We ran vdW-DF3-opt2 on europium (Eu) (space group Im-3m) and found that its vL is 2.13 km s⁻¹, its shear sound velocity is 1.22 km s⁻¹ and its T_Debye is 111 K. Experiment gives Eu (phase not stated) a Debye temperature of 118 K (from elastic constants, at 0 K).

We ran SCAN on Mo2BC (space group Cmcm) and found that its shear modulus of a randomly oriented polycrystal is 194 GPa, its polycrystalline elastic modulus E is 490 GPa, its Poisson coefficient ν in the isotropic approximation is 0.260, its elastic stiffness coefficient c11 is 566 GPa, its elastic stiffness coefficient c12 is 219 GPa and its elastic stiffness coefficient c13 is 223 GPa. When Mo2BC (Cmcm) is measured, the Young's modulus is 460 GPa (orthorhombic).

When zinc-blende gallium(III) arsenide (on the r2SCAN structure) is calculated with G0W0 from PBE, the calculated minimum direct band gap is 1.20 eV. Measurements on it find a band gap of 1.43 eV (sphalerite, at Γ).

We ran AM05 on CaWO4 (space group I41/a) and found that its vL is 4.39 km s⁻¹, its shear sound velocity is 2.28 km s⁻¹ and its T_Debye is 319 K. Experiment gives it a longitudinal speed of sound of 4.616 km/s (tetragonal, 293 K, Hill average of single-crystal elastic constants), a transverse speed of sound of 2.466 km/s (tetragonal, 293 K, Hill average of single-crystal elastic constants) and a Debye temperature of 349.5 K (tetragonal, 293 K, from elastic constants, Hill average of measured adiabatic single-crystal elastic constants).

We ran MS2 on cubic scandia and found that its elastic stiffness coefficient c33 is 283 GPa, its elastic stiffness coefficient c44 is 91.1 GPa and its elastic stiffness coefficient c66 is 91.1 GPa.

When potassium ferrite (KFeO2) (space group Pbca) is calculated with r²SCAN, the ΔEf is -1.81 eV/atom. As measured, KFeO2 (Pbca) has a formation enthalpy of -691 kJ/mol (298 K, thermochemical tables).

We ran r²SCAN on silver(I) tungstate (Ag2WO4) (space group Pnn2) (remark: the highest polar mode's) and found that its zone-center TO phonon frequency is 888 cm^-1.

When monoclinic sodium antimony disulfide is calculated with BEEF-vdW, the volume is 25.2 Å^3/atom. Measurements on NaSbS2 (P-1) find a volume of 23.95 Å³/atom (diffraction).

When Mn3Sn (space group P6_3/mmc) is calculated with OFR2, the ΔEf is 0.07 eV/atom.

We ran revPBE+D3 on chalcopyrite ZnSnP2 (space group I-42d) and found that its a-axis length is 5.598 Å and its lattice parameter c is 11.234 Å. Measurements on it find a = 5.651 Å.

When lithium hydroxide (LiOH) (space group P4/nmm) is calculated with r2SCAN+D3, the a-axis length is 3.486 Å and the lattice parameter c is 4.116 Å. Measurements on LiOH (P4/nmm) find a = 3.557, c = 4.349 Å (tetragonal).

We ran PBE0 on α-vanadium(V) oxide (on the r2SCAN+rVV10 structure) and found that its calculated minimum direct band gap is 4.40 eV. Experimentally, it has a smallest direct gap of 2.3 eV (powder, diffuse reflectance).

When PbCu2O2 (space group C2/c) is calculated with HSEsol, the ΔEf is -0.74 eV/atom.

We ran PBEsol on CaFeSi2O6 (space group C2/c) and found that its ΔEf is -2.56 eV/atom. Experiment gives it a formation enthalpy of -2849.2 kJ/mol (hedenbergite, 298 K).

We ran HSEsol on rock-salt lithium iodide and found that its bulk elastic modulus is 22 GPa. As measured, it has a bulk modulus of 16.84 GPa (NaCl structure, Murnaghan fit to 45 kbar, piston displacement compression).

We ran vdW-DF2 on Fe2MnSi (space group Fm-3m) and found that its a-axis length is 5.696 Å. Measurements on it find a = 5.663 Å (L21, 298 K).